DFT results

Experiment gives SrNbO3 (Pnma) a volume of 13.07 Å³/atom (diffraction). orthorhombic perovskite SrNbO3 was studied in GGA-PBE, where its mean atomic volume equals 13.3 Å3/atom. Within r²SCAN, BaAl2S4 in Fdd2 is found to have a net magnetization of 0.00 μB/atom. Within GGA-PBE, Pa3UN6 in P3m1 is found to have a net magnetization of 0.28 μB/atom. Within GGA-PBE, filled skutterudite ThFe4P12 is found to have a calculated direct gap E_g^dir of 0.57 eV. Within r²SCAN, Mn6ZnSiC2 in Fm-3m is found to have a net magnetization of 0.00 μB/atom. NiMoO(PO4) in C2/c was studied in r²SCAN, where its mean atomic volume equals 11.5 Å3/atom. Within PBE0, FeCrF6 in R-3 is found to have a net magnetization of 0.25 μB/atom. Within r²SCAN, Na2CrCl4 in P21/c is found to have a largest site-resolved magnetic moment of 3.43 μ_B, a saturation magnetization of 0.00 T and a FM stabilisation energy against the most favourable competing order of -4 meV per magnetic atom. Within r²SCAN+rVV10, Li3YI6 in C2 is found to have a density of 4.40 g cm⁻³, an energy relative to competing phases of 3 meV per atom and an atomization energy per atom of 3.26 eV/atom. Within r²SCAN, Mn2Co2Ge in R-3m is found to have a formation energy per atom of -0.16 eV/atom. Within r²SCAN, Cs4MgCr3Br12 in Im-3 is found to have a net magnetization of 0.60 μB/atom. RbLiMgO2 in C2/m was studied in DD-r²SCANH with spin-orbit coupling, where its calculated band-gap energy equals 6.85 eV. AgPbI3 in P21/m was studied in r²SCAN+rVV10, where its mean atomic volume equals 38.6 Å3/atom. When LiB3O5 (Pna21) is measured, the band gap is 7.75 eV (298 K, direct). LiB3O5 in P21 was studied in GGA-PBE, where its calculated direct gap E_g^dir equals 6.70 eV. Within r²SCAN, MgRhF6 in R-3 is found to have a density of 4.10 g cm⁻³, an energy relative to competing phases of -45 meV per atom and an atomization energy per atom of 4.06 eV/atom. CoI2 in C2 was studied in r²SCAN+U, where its mean atomic volume equals 68.1 Å3/atom.